Computed values

- sanmartinite (zinc tungsten oxide), (001) surface plane, 4.9 Å film: optB88-vdW electron affinity 4.19 eV
- Zn2CdS2Se (100) in I-4m2, 5.9 Å film: DFT-PBEsol ionization potential 5.71 eV
- Rb3Cs in Fm-3m, Sr_Cs, 1 in 8: DFT-PBEsol density of states within about 0.4 eV of the Fermi level 0.956 states/eV per atom
- monoclinic Nb6C5: DFT-PBEsol density of states within about 0.4 eV of the Fermi level 0.349 states/eV per atom
- AlGaN2 (11-20) in P3m1, 7.9 Å film: HSE06@PBE ionization potential 6.57 eV
- C2Si in P3m1, (11-20) surface, 4.4 Å film: r2SCAN+rVV10 surface energy 2.43 J/m²
- zincblende mercuric telluride (110), 11.5 Å film: r2SCAN+D3(BJ) (remark: doubtful: it includes the strain energy of another functional's geometry) surface energy 0.28 J/m²
- MgSiO3 (magnesium metasilicate) in C2/m, (100) surface plane, 20.8 Å film: DFT-PBE theoretical band gap 3.16 eV [experiment: bulk MgSiO3 (enstatite, Pbca): band gap 8.8 eV (300 K, normal-incidence specular reflectance)]
- PbB2SiO6 in R-3, In substituting for Pb, 1 in 4: DFT-PBE net spin moment of the cell 0.998 μB, largest spin moment on one atom 0.439 μB
- Ni2B (dinickel boride) in I4/mcm, (101) surface plane, 8.1 Å film: WC density of states within about 0.2 eV of the Fermi level 0.634 states/eV per atom
- TaWN2 in Pmm2, As substituting for N (next to 6 Ta), 1 in 12: DFT-r2SCAN density of states within about 0.4 eV of the Fermi level 0.362 states/eV per atom
- AlGa2In2As5 in R3m, neutral In_As (next to 1 Al and 3 In), 40-atom cell, from the pure elements: DFT-PBEsol (remark: doubtful) formation energy 2.07 eV
- 3R-tantalum(IV) selenide, two-dimensional crystal, 2 layers: DFT (LDA) work function 5.50 eV [experiment: TaSe2 (P63/mmc): work function 5.5 eV (film, 4 layers, in-situ ultraviolet photoemission)]
- alpha-aluminium oxide (0001) in R-3c, 6.6 Å film: PBE0@PBE theoretical band gap 7.34 eV [experiment: bulk Al2O3 (α (sapphire), R-3c): band gap 8.8 eV]
- HfSiO4 in P21/c, (001) surface, 5.0 Å film: DFT-PBE electron affinity 2.77 eV
- Al2S3 in R-3c, neutral S vacancy, 40-atom cell, S-rich: PBE+D3(BJ) (remark: doubtful: it includes the strain energy of another functional's geometry) formation energy 4.15 eV
- MoTiSi2 (100) in Pmn21, 5.9 Å film: WC work function 4.30 eV
- GeSi3 in P-3m1, Sn_Ge, 1 in 8: DFT-HSE06 theoretical widest gap near the Fermi level 0.849 eV, theoretical gap between filled and empty levels 0.849 eV
- FeLaSi (100) in P4/nmm, 4.0 Å film: DFT-PBEsol mean distance to the nearest neighbour 2.379 Å, distance between the film's outermost nuclei 2.198 Å, shortest distance between two atoms 2.332 Å
- 4H-SiC in P63mc, P substituting for Si (site 2 of 2), 1 in 16: PBE+D3 theoretical widest gap near the Fermi level 1.931 eV, theoretical gap between filled and empty levels 0.000 eV [experiment: undoped SiC (4H, P63mc): band gap 3.26 eV (indirect)]
- γ-diindium triselenide, Zn_In (5-fold site), 1 in 12: DFT-PBEsol lattice constant a 7.117 Å, lattice constant c 18.88 Å, change in volume per atom -3.621 %
- beta-FeB in Pnma: DFT-PBE lattice constant a 5.403 Å, lattice constant b 2.947 Å, lattice constant c 3.991 Å, density 6.966 g/cm³, mean distance to the nearest neighbour 1.964 Å, shortest distance between two atoms 1.793 Å [experiment: a = 5.51, b = 2.95, c = 4.06 Å (powder, room-temperature XRD, on the paper's own axes), density 6.75 g/cm³]
- ZnHgMgTe3 (11-20) in P3m1, 6.7 Å film: DFT-PBEsol electron affinity 3.77 eV
- SnGeSeTe in R3m, (11-20) surface, 4.2 Å film: HSE06@PBE theoretical band gap 1.23 eV